First-principles data

Crystal	Space group	Case	Theory	Remark	Result	experiment
tetragonal CuO	#131	-	GGA-PBE	-	lattice constant a 2.944 Å; lattice constant c 5.160 Å; density 5.908 g/cm³; mean distance to the nearest neighbour 1.957 Å; shortest distance between two atoms 1.957 Å	CuO (C2/c): density 6.4 g/cm³ (293 to 298 K)
orthorhombic AgCu₂Sn	#38	As substitutional on Sn (site 2 of 2), dopant: As, 25%	GGA-PBEsol	-	lattice constant a 4.322 Å; lattice constant b 5.620 Å; lattice constant c 10.02 Å; mean distance from the doped site to its 12 nearest neighbours 2.817 Å; change in volume per atom -1.318 %	-
TiPdGe	P-62m	-	GGA-PBE	-	lattice constant a 6.653 Å; lattice constant c 3.724 Å; density 7.919 g/cm³; mean distance to the nearest neighbour 2.583 Å; shortest distance between two atoms 2.498 Å	a = 6.603, c = 3.7 Å (293 K, diffraction)
ferroelectric LiNbO₃	-	-	GGA-PBE	-	lattice constant a 5.186 Å; lattice constant c 14.01 Å; density 4.516 g/cm³; mean distance to the nearest neighbour 1.924 Å; mean distance from Nb to its 3 nearest neighbours 1.886 Å	a = 5.148, c = 13.863 Å (297 K), density 4.644 g/cm³ (single crystal, congruent composition)
wurtzite InSb	P63mc	-	r²SCAN	-	lattice constant a 4.624 Å; lattice constant c 7.612 Å; density 5.574 g/cm³; mean distance to the nearest neighbour 2.837 Å; shortest distance between two atoms 2.837 Å	InSb (F-43m): density 5.78 g/cm³ (300 K); InSb (P63mc): a = 4.571, c = 7.522 Å (nanostructure, X-ray diffraction)
scheelite-type PbWO₄	#88	-	GGA-PBE	-	lattice constant a 5.538 Å; lattice constant c 12.27 Å; density 8.031 g/cm³; mean distance to the nearest neighbour 1.942 Å; mean distance from W to its 4 nearest neighbours 1.800 Å	a = 5.45, c = 12.03 Å (H0_4), density 8.2 g/cm³ (single crystal)
orthorhombic Fe₂Co	#69	-	GGA-PBEsol	-	lattice constant a 2.785 Å; lattice constant b 3.975 Å; lattice constant c 11.88 Å; density 8.618 g/cm³; mean distance to the nearest neighbour 2.413 Å; shortest distance between two atoms 2.413 Å	-
beta-Ga₂Se₃	-	Ge substitutional on Ga (site 1 of 2), dopant: Ge, 25%	r²SCAN	-	lattice constant a 6.765 Å; lattice constant b 11.82 Å; lattice constant c 6.710 Å; mean distance from the doped site to its 4 nearest neighbours 2.529 Å; change in volume per atom 4.055 %	-
monoclinic GaAl₅N₃P₃	#8	S substitutional on N (site 3 of 3), on 1 of 9 sublattice sites	GGA-PBEsol	-	lattice constant a 12.81 Å; lattice constant b 3.518 Å; lattice constant c 8.572 Å; mean distance from the doped site to its 4 nearest neighbours 2.382 Å; change in volume per atom 4.353 %	-
trigonal TiSiC₂	#156	As substitutional on C (site 6 of 8), on 1 of 24 sublattice sites	GGA-PBEsol	-	lattice constant a 3.208 Å; lattice constant c 21.37 Å; mean distance from the doped site to its 4 nearest neighbours 2.344 Å; change in volume per atom 2.896 %	-
trigonal TaWMo₃P₅	#156	-	LDA	-	lattice constant a 3.205 Å; lattice constant c 15.95 Å	-
tetragonal SiO₂	#119	-	GGA-PBEsol	-	lattice constant a 7.221 Å; lattice constant c 12.17 Å	-
SnGe3	P63mc	-	GGA-PBEsol	-	lattice constant a 4.168 Å; lattice constant c 13.67 Å	-
cubic FeRu	#227	-	GGA-PBEsol	not the ground state	lattice constant a 7.295 Å; density 10.74 g/cm³; mean distance to the nearest neighbour 2.579 Å; shortest distance between two atoms 2.579 Å	-
orthorhombic W₂Mo	#69	-	GGA-PBE	-	lattice constant a 3.176 Å; lattice constant b 4.507 Å; lattice constant c 13.45 Å; density 15.99 g/cm³; mean distance to the nearest neighbour 2.745 Å; shortest distance between two atoms 2.745 Å	-
α-Bi2Pd	C2/m	-	r²SCAN	-	lattice constant a 12.87 Å; lattice constant b 4.306 Å; lattice constant c 5.711 Å; β of the conventional cell 103.2 °	a = 12.75, b = 4.29, c = 5.67 Å (single crystal, single-crystal X-ray films, on the paper's own axes)
MgZn5O6	P1	Cu substituting for Zn (site 5 of 5), 1 in 10	GGA-PBE	-	lattice constant a 3.283 Å; lattice constant b 5.269 Å; lattice constant c 8.717 Å; mean distance from the doped site to its 4 nearest neighbours 2.012 Å; change in volume per atom -0.148 %	-
trigonal FeCoSi	#164	at a (0001) biaxial strain of -1.2%, indices referred to the ordered structure's axes	GGA-PBE	-	lattice constant a 3.898 Å; lattice constant c 4.906 Å	-
orthorhombic HfTiNbN₃	#44	-	GGA-PBEsol	-	lattice constant a 3.082 Å; lattice constant b 4.362 Å; lattice constant c 9.334 Å; density 9.564 g/cm³; mean distance to the nearest neighbour 2.156 Å; shortest distance between two atoms 2.117 Å	-
orthorhombic YAl₂N₃	#36	-	GGA-PBEsol	-	lattice constant a 10.12 Å; lattice constant b 5.745 Å; lattice constant c 5.104 Å; density 4.139 g/cm³; mean distance to the nearest neighbour 1.947 Å; shortest distance between two atoms 1.875 Å	-
HfTiGe2Si2	F222	Mn substituting for Ti, 1 in 6	r²SCAN	-	lattice constant a 4.999 Å; lattice constant b 8.605 Å; lattice constant c 8.842 Å; mean distance from the doped site to its 10 nearest neighbours 2.802 Å; change in volume per atom -0.276 %	-
trigonal Cd₂SSe	#156	I substitutional on Se (site 2 of 3), dopant: I, 11.1%	r²SCAN	-	lattice constant a 4.280 Å; lattice constant c 21.05 Å; mean distance from the doped site to its 4 nearest neighbours 3.024 Å; change in volume per atom 2.574 %	-
Hf7ZrC8	P4/mmm	-	GGA-PBE	-	lattice constant a 4.654 Å; lattice constant c 9.310 Å	-
rhombohedral PdCu₃	#166	Zn substitutional on Pd, biaxial ε_∥ = -1% on (111), 11.1% Zn	GGA-PBEsol	-	lattice constant a 5.117 Å; lattice constant c 6.360 Å; mean distance from the doped site to its 12 nearest neighbours 2.551 Å; change in volume per atom -0.345 %	-
trigonal Sn₃SiGe₅C₉	#157	In substitutional on Sn, on 1 of 6 sublattice sites	GGA-PBEsol	-	lattice constant a 5.755 Å; lattice constant c 8.216 Å; mean distance from the doped site to its 4 nearest neighbours 2.156 Å; change in volume per atom 0.023 %	-
monoclinic Ba₂LaNbO₆	#12	F substitutional on O (4-fold site), dopant: F, 16.7%	GGA-PBE	-	lattice constant a 10.59 Å; lattice constant b 6.375 Å; lattice constant c 6.180 Å; mean distance from the doped site to its nearest neighbour 2.360 Å; change in volume per atom 2.922 %	-
orthorhombic GaSc₂Al₃N₆	#38	C substitutional on N (site 3 of 6), dopant: C, 8.33%	GGA-PBEsol	-	lattice constant a 4.308 Å; lattice constant b 4.292 Å; lattice constant c 12.58 Å; mean distance from the doped site to its 6 nearest neighbours 2.130 Å; change in volume per atom 1.102 %	-
orthorhombic Ta₃CN₂	#38	-	GGA-PBEsol	-	lattice constant a 2.908 Å; lattice constant b 9.146 Å; lattice constant c 5.168 Å; density 14.09 g/cm³; mean distance to the nearest neighbour 2.085 Å; shortest distance between two atoms 2.036 Å	-
monoclinic In₃GaAl₂Sb₆	#8	Cd substitutional on In (site 2 of 3), dopant: Cd, 11.1%	GGA-PBEsol	-	lattice constant a 14.89 Å; lattice constant b 4.475 Å; lattice constant c 12.61 Å; mean distance from the doped site to its 4 nearest neighbours 2.758 Å; change in volume per atom -0.498 %	-
rhombohedral ScTaC₂	#166	-	GGA-PBE	-	lattice constant a 3.201 Å; lattice constant c 15.92 Å	-
monoclinic Ta₄WTiC₆	#12	-	GGA-PBE	-	lattice constant a 5.436 Å; lattice constant b 9.415 Å; lattice constant c 5.437 Å; density 13.01 g/cm³; mean distance to the nearest neighbour 2.206 Å; β of the conventional cell 109.5 °	-
sulvanite-type Cu₃TaS₄	-	Br substitutional on S, on 1 of 16 sublattice sites	GGA-PBEsol	-	lattice constant a 5.461 Å; mean distance from the doped site to its 4 nearest neighbours 2.696 Å; change in volume per atom 0.741 %	-